DFT results

compound; symmetry; method; remark; K0 [GPa]; observed
tetrairon mononitride; Pm-3m; GGA-PBE; doubtful; 224; bulk modulus = 144.4 GPa (cubic, powder, 300 K, synchrotron XRD in diamond anvil cell)
ordered Ta₀.₅Nb₀.₅O₂; I4₁md; PET-OMat-S (machine-learned potential); -; 236; -
ordered In₀.₅Ga₀.₅S; R3m; MACE-MPA-0+D3(BJ) (machine-learned potential); -; 36; -
SnAl₄; I4/mmm; MACE-MPA-0 (machine-learned potential); -; 59; -
PbGeMoO₆; P312; GGA-PBE; -; 95; -
MgCoO₂; Pmc2₁; PET-OMat-S (machine-learned potential); not the ground state; 121; -
SnGeSeTe; P4mm; SevenNet-l3i5 (machine-learned potential); -; 27; -
BaCaHf2O6; Fm-3m; MACE-MPA-0 (machine-learned potential); -; 166; -
Hf₃Sb₂S₃; P-62m; MACE-MPA-0 (machine-learned potential); -; 73; -
titanium orthosilicate; C2; MACE-MPA-0 (machine-learned potential); -; 29; -
MgCd2Te3; P63mc; r2SCAN meta-GGA; -; 40; -
W6CdSnSe6; P-6; PET-OMat-S (machine-learned potential); -; 43; -